With DFT (PBE), we obtain for ScBN2 (Cm) (-1% biaxial strain in the (001) plane) (remark: doubtful) a reciprocal of the direction-averaged inverse hole effective mass of 0.792 m0.
Calculations on Al5P3As2 (I-4m2) with GFN1-xTB (tight binding) (remark: without LO-TO splitting) yield a highest phonon wavenumber at q = 0 (without LO–TO splitting) of 425 cm⁻¹.
With DFT-LDA, we obtain for ordered In0.5Al0.5Sb (P-4m2) (under an applied pressure of 4 GPa) a mean atomic volume of 29 Å3/atom.
Calculations on Cd2VAsO7 (C2/m) with DFT-LDA yield a cell length a of 10.79 angstrom, a unit-cell parameter b of 8.926 angstrom, a cell parameter along the c axis of 6.879 angstrom, a density of 5.189 g/cm3, an average nearest-neighbour interatomic distance of 1.789 angstrom and a β (conventional cell) of 116.6 deg.
With BLYP, we obtain for KLaHf2Se6 (P4/mmm) (on the lattice of KLaRu2Se6) (remark: doubtful) an electronic DOS in a window of about ±0.2 eV centered on the Fermi energy of 0.036 states/eV per atom.
Calculations on AlB2-type MgB2 (P6/mmm) with PBEsol+D3(BJ) yield a mean atomic volume of 9 Å3/atom. As measured, it has a volume of 9.68 Å³/atom (diffraction).
Calculations on RuNbO4 (Cmmm) (+0.8% uniaxial strain parallel to [100]) with DFT (PBE) yield a mean atomic volume of 12 Å3/atom.
With PBEsol+U, we obtain for rock-salt NdS (-2.4% uniaxial strain parallel to [001]) a net magnetization of 1.6 Bohr magnetons per atom.
With PBE+D3(BJ), we obtain for Zn2Ga2S5 (P-3m1) a mean atomic volume of 17 Å3/atom.
Calculations on Mo2N (P63/mmc) with PET-MAD-S 1.6 (machine-learned potential) yield a mean atomic volume of 12 Å3/atom. In experiments on Mo2N (I41/amd), the volume is 11.76 Å³/atom (diffraction).
Calculations on Sn2SiGeO8 (Pmmm) with rigid-ion Morse (force field) yield a Voigt–Reuss–Hill shear modulus of 124.6 GPa, a Young's modulus E in the Hill approximation of 318.8 GPa, a highest zone-center phonon frequency of the computed cell of 978.4 cm⁻¹, a relative energy vs. Imm2 ordering of 12.39 meV per atom, a Poisson's ratio (Voigt–Reuss–Hill average) of 0.280 and a vL (polycrystal) of 8.116 km/s.
With revPBE+D3(BJ), we obtain for SrCd2F6 (P-3m1) a formation energy per atom of -2.7 eV/atom.